First-principles data

compound, space group, method, V/N [A^3/atom], experiment
NaFe3O6, R3, DFT (r2SCAN), 10.0, -
BaAc2P2, P4/nmm, DFT (PBE), 38.0, -
Y2Rh3PtSi4, Ibam, DFT (r2SCAN), 16.4, -
Ba3Ga3Al2Si, P-6m2, DFT (r2SCAN), 28.9, -
caesium antimonide, Pm-3m, DFT (PBE), 110.3, -
manganese diiodide, Pnnm, r2SCAN+U+rVV10, 33.5, -
CsY2CuSe4, Cmcm, r2SCAN+rVV10, 26.9, -
LVPF, P-1, DFT (r2SCAN), 10.9, -
CsLaHgTe3, Cmcm, DFT (r2SCAN), 40.5, -
Y2Cu9Al8, R-3m, DFT (PBE), 15.1, -
alpha-boric oxide, -, DFT (r2SCAN), 9.2, volume = 9.05 Å³/atom (diffraction)
KAgAu2Se2, P3121, hybrid DFT (HSE06), 31.3, -
Li2Ga2O(BO3)2, P21/m, hybrid DFT (HSE06), 11.7, -
Ag3F8, P-1, DFT (r2SCAN), 15.3, Ag3F8 (P21/c): volume = 13.71 Å³/atom (diffraction)
Mg4Ir7As6, Im-3m, DFT (PBE), 16.1, volume = 15.53 Å³/atom (diffraction)
Lu3ZrRh4, Im-3m, DFT (PBE), 18.7, -
ScTi2Zn2, I4/mmm, DFT (PBE), 17.2, -
bromine(III) fluoride, Cmc21, r2SCAN+rVV10, 14.9, volume = 16.07 Å³/atom (diffraction)
Mn2TeO6, P312, r2SCAN+U, 11.2, -
NdRhAs, I41md, DFT (r2SCAN), 21.2, -
TlAgF6, P4/mnc, DFT (r2SCAN), 13.6, -
half-Heusler ZrRhBi, -, DFT (PBE), 22.3, -
Ba2ZnAs2, Ibam, r2SCANh, 30.7, "volume = 30.14 Å³/atom (200 K, diffraction)"
Li5TlS4, Pmm2, DFT (r2SCAN), 19.0, -
Heusler LiAg2In, -, DFT (r2SCAN), 17.7, volume = 17.72 Å³/atom (diffraction)
KMn2AsTe, I4mm, r2SCAN+rVV10, 25.9, -
MnFeNiPt2, Cm, DFT (r2SCAN), 13.7, -
GdMg3, Pm-3m, DFT (PBE), 25.9, GdMg3 (Fm-3m): volume = 24.41 Å³/atom (diffraction)
ZrNb2B2, P4/mbm, DFT (r2SCAN), 13.3, -
UNpTi, P-6m2, DFT (r2SCAN), 18.0, -
Mg9B2N8, P63/mmc, r2SCANh, 12.3, -
Pb2CuF6, P21/c, r2SCAN+rVV10, 13.6, -